Simulation summary

MACE-MPA-0 (machine-learned potential) predicts that ordered Ta0.25Nb0.75N (Cm, No. 8) has a lowest zone-center optical phonon frequency (negative if imaginary) of 128.1 cm⁻¹.
rSCAN predicts that MgPbSnTe3 (P3m1, No. 156) (uniaxial strain ∥ [0001]: +3%, transverse dimensions constant) has a computed band gap of 0.21 eV.
rev-vdW-DF2 gives Hf3PtSe8 (P1, No. 1) (under biaxial strain of -3% in the (001) plane) a V/N of 23.1 Å3/atom.
PBEsol predicts that SrFe2S6 (P-31m, No. 162) has a density of electronic states g(E) within roughly 0.2 eV on either side of the Fermi level of 0.450 states/eV per atom.
When TiCo2Al (Fm-3m) is measured, the formation enthalpy is -220 kJ/mol (powder, 298 K, high-temperature direct synthesis calorimetry). r2SCAN predicts that TiCo2Al (P4/mmm) (remark: doubtful) has a formation energy from the elements of -0.56 eV/atom.
PET-OMat-S (machine-learned potential) predicts that Nb5Fe (P4/mmm, No. 123) has an elastic constant C44 of 17.63 GPa, a Poisson's ratio (Voigt–Reuss–Hill average) of 0.428, a polycrystalline longitudinal sound velocity of 5.113 km s⁻¹, a polycrystalline transverse sound velocity of 1.815 km s⁻¹ and an elastic-constant Debye temperature TD of 238.3 K.
r2SCAN predicts that Ru2Co11NiZn2 (I4/mmm, No. 139) (under biaxial strain of +2% in the (001) plane) has a computed band gap of 0.00 eV.
r2SCAN gives Ag2SbGaTe4 (Ama2, No. 40) a V/N of 33.8 Å3/atom.
r2SCAN+rVV10 gives ordered Sn0.5Ge0.5Se (Pmn21, No. 31) an energy relative to the P21/c ordering of 4.582 meV per atom.
r2SCAN predicts that Mn2Fe2Pt3 (Imm2, No. 44) (remark: doubtful: it relaxed to a cell whose proportions differ from the given one's by over 8%) has a V/N of 14.4 Å3/atom.
HSE06 predicts that BaAg2AlSe4 (I222) has a density of electronic states g(E) within roughly 0.2 eV on either side of the Fermi level of 0.265 states/eV per atom.
PET-OMat-S (machine-learned potential) predicts that Ti2W5 (C2/m, No. 12) (uniaxially strained by -1.6% along [010]) has an energy difference ΔE with respect to the unstrained lattice of 3.168 meV per atom and an axial stress under uniaxial loading (tensile positive) of -3.955 GPa.
LDA predicts that HoSCl (Pmmn, No. 59) (at 2 gigapascals) has a largest atomic spin magnetic moment of 3.965 Bohr magnetons.
MACE-MPA-0 (machine-learned potential) gives V2MoO6 (P-31m, No. 162) a lowest zone-center optical phonon frequency (negative if imaginary) of 96.97 cm⁻¹.
r2SCAN predicts that TiNb15 (Pm-3m, No. 221) (under biaxial strain of +0.8% in the (110) plane) has a density of electronic states g(E) within roughly 0.4 eV on either side of the Fermi level of 1.411 states/eV per atom, an energy difference ΔE with respect to the unstrained lattice of 1.298 meV per atom and a mean in-plane normal stress in the tension-positive convention of 1.054 GPa.
In experiments on Fe2AlB2 (Cmmm), the saturation moment per atom is 0.5 μB (orthorhombic AlFe2B2 type, powder, SQUID magnetometry). WC gives Fe2AlB2 MAB phase a total magnetic moment per atom of 0.52 μB/atom.
Experiment gives TiAu2 (I4/mmm) a volume of 16.74 Å³/atom (diffraction). PBEsol gives TiAu2 (I4/mmm, No. 139) a V/N of 16.6 Å3/atom.
When GeTe (Fm-3m) at ambient pressure is measured, the volume is 27.27 Å³/atom (diffraction). LDA predicts that rock-salt GeTe (at 2 gigapascals) has a V/N of 24.2 Å3/atom.
MACE-MPA-0 (machine-learned potential) predicts that MnFeGe2 (P4/mmm, No. 123) (under biaxial strain of -1.5% in the (100) plane) has an energy difference ΔE with respect to the unstrained lattice of 2.808 meV per atom and a mean in-plane normal stress in the tension-positive convention of -2.542 GPa.
GW (G0W0@HSE06) gives Y6WO12 (R-3, No. 148) a computed band gap of 5.26 eV.
LDA gives Y3Co3Sn (Cmcm, No. 63) a density of electronic states g(E) within roughly 0.4 eV on either side of the Fermi level of 1.022 states/eV per atom, a spin polarization near the Fermi level of -17.23 % and a largest atomic spin magnetic moment of 0.828 Bohr magnetons.
Measurements on MgZn2O3 (alloy, P63mc) find a band gap of 3.99 eV (film, optical transmission). GW (G0W0@PBE) predicts that MgZn2O3 (P3m1, No. 156) has a computed band gap of 2.63 eV.
r2SCAN predicts that Cu4Ga2N (I41/amd, No. 141) has a calculated density of 7.584 g/cm3, an average distance from each atom to its closest neighbor of 2.226 angstrom, a lattice parameter a of 3.689 angstrom, a c-axis lattice parameter of 26.23 angstrom and a mean radius of the first coordination shell around the copper site of 2.077 angstrom.
LDA gives Zr2IrPt3Si4 (P-4m2, No. 115) a density of electronic states g(E) within roughly 0.2 eV on either side of the Fermi level of 0.206 states/eV per atom.
r2SCAN+rVV10 gives Ti2NbMoS8 (Pmm2, No. 25) (uniaxially strained by -2% along [100]) a lattice parameter a of 3.233 angstrom, a cell length b of 12.19 angstrom, a c-axis lattice parameter of 5.752 angstrom, a calculated density of 3.965 g/cm3, an average distance from each atom to its closest neighbor of 2.420 angstrom and a d_min(S–first shell) of 2.415 angstrom.
SevenNet-0 (machine-learned potential) predicts that L10 TiIr (uniaxial strain ∥ [110]: +1.6%, transverse dimensions constant) has an energy difference ΔE with respect to the unstrained lattice of 3.288 meV per atom and an axial stress under uniaxial loading (tensile positive) of 4.335 GPa.
Measurements on C6H6 (P21/c) at ambient pressure find a volume of 9.30 Å³/atom (298 K, diffraction). PET-OMAD-S+D3(BJ) (machine-learned potential) gives monoclinic benzene (C6H6) (at 1.5 gigapascals) a V/N of 7.9 Å3/atom.
PBEsol predicts that NiAgRh5 (R3m, No. 160) has a total magnetic moment per atom of 0.07 μB/atom.
r2SCAN gives CsVAs2O7 (C2) a d_min(V–first shell) of 1.990 angstrom and a first-shell V bond distance (max.) of 2.132 angstrom.
r2SCAN gives Ta8Hg (I4/mmm) (+0.8% uniaxial strain along [110]) a mean transverse strain ε_trans of -0.261 %.
Experiment gives C7H9NO2S (P1) a volume of 10.14 Å³/atom (295 K, diffraction). PET-OMAD-S+D3(BJ) (machine-learned potential) gives C7H9NO2S (P1) a V/N of 9.2 Å3/atom.
PBEsol predicts that Zr3CO (R-3) has a V/N of 14.5 Å3/atom.